orthorhombic copper germanate (space group Pmma) by r2SCANh -> unit-cell edge length a 8.517 angstrom, unit cell dimension b 2.939 angstrom, length of lattice vector c 4.822 angstrom [measured: a = 4.796, b = 8.466, c = 2.94 Å (orthorhombic, paramagnetic undimerized, 295 K, Pbmm setting, X-ray and neutron powder diffraction, on the paper's own axes)]
SrHI3O9 (space group P21/c) by vdW-DF2 -> unit-cell edge length a 7.313 angstrom, unit cell dimension b 16.491 angstrom, length of lattice vector c 7.573 angstrom, unit cell parameter beta 92.30 degrees
Sr2(VO)3(SeO3)5 (space group Pnma) by HSE06+D3 -> unit-cell edge length a 16.540 angstrom, unit cell dimension b 10.564 angstrom, length of lattice vector c 8.972 angstrom [measured: a = 16.921, b = 10.644, c = 9.059 Å (293 K, diffraction, on the paper's own axes)]
dicobalt silicide (space group Pnma) by PBE0 -> unit-cell edge length a 4.843 angstrom, unit cell dimension b 3.816 angstrom, length of lattice vector c 7.061 angstrom [measured: a = 4.918, b = 3.738, c = 7.109 Å (diffraction, on the paper's own axes)]
TbInO3 (space group P63cm) by PBE0 -> unit-cell edge length a 6.309 angstrom, length of lattice vector c 12.258 angstrom [measured: a = 6.309, c = 12.307 Å (273 K, diffraction)]
orthorhombic silver chromate by LAK -> unit-cell edge length a 10.195 angstrom, unit cell dimension b 7.060 angstrom, length of lattice vector c 5.612 angstrom [measured: a = 10.065, b = 7.013, c = 5.538 Å (powder X-ray diffraction, on the paper's own axes)]
Li2In2SiS6 (space group Cc) by HSE06+D3 -> unit-cell edge length a 11.938 angstrom, unit cell dimension b 6.843 angstrom, length of lattice vector c 11.932 angstrom, unit cell parameter beta 110.55 degrees [measured: a = 12.074, b = 7.022, c = 12.08 Å (single crystal, 296 K, single-crystal diffraction, on the paper's own axes)]
cubic Laves phase lanthanum dialuminide (space group Fd-3m) by optB88-vdW -> unit-cell edge length a 8.140 angstrom [measured: a = 8.149 Å (powder XRD)]
rhombohedral silver tantalate (space group R3c) by RPBE -> unit-cell edge length a 5.642 angstrom, length of lattice vector c 14.040 angstrom [measured: a = 5.528, c = 13.716 Å (diffraction)]
CsCl-type PdAl by optB88-vdW -> unit-cell edge length a 3.073 angstrom [measured: a = 3.036 Å (β)]
bismuth tungstate (space group Pca21) by DFT-r2SCAN -> unit-cell edge length a 5.480 angstrom, unit cell dimension b 16.569 angstrom, length of lattice vector c 5.500 angstrom [measured: a = 5.437, b = 16.43, c = 5.458 Å (diffraction, on the paper's own axes)]
Sr5Nb4O15 (space group P-3c1) by DFT-PBE -> unit-cell edge length a 5.708 angstrom, length of lattice vector c 23.205 angstrom [measured: a = 5.666, c = 22.968 Å (293 K, diffraction)]
Zn4Si2O7(OH)2·H2O (space group Imm2) by revTPSS -> unit-cell edge length a 8.507 angstrom, unit cell dimension b 10.817 angstrom, length of lattice vector c 5.119 angstrom [measured: a = 8.366, b = 10.714, c = 5.113 Å (70 K, diffraction, on the paper's own axes)]
alpha-potassium nitrate (space group Pnma) by HSE06+D3 -> unit-cell edge length a 6.308 angstrom, unit cell dimension b 5.385 angstrom, length of lattice vector c 9.095 angstrom [measured: a = 5.41 Å (oP20, on the paper's own axes)]
3C-silicon carbide by revPBE -> unit-cell edge length a 4.396 angstrom [measured: a = 4.35 Å (fcc)]
Cr3B4 (space group Immm) by r2SCAN0 -> unit-cell edge length a 2.945 angstrom, unit cell dimension b 3.165 angstrom, length of lattice vector c 13.049 angstrom [measured: a = 2.949, b = 2.992 Å (powder, X-ray diffraction, on the paper's own axes)]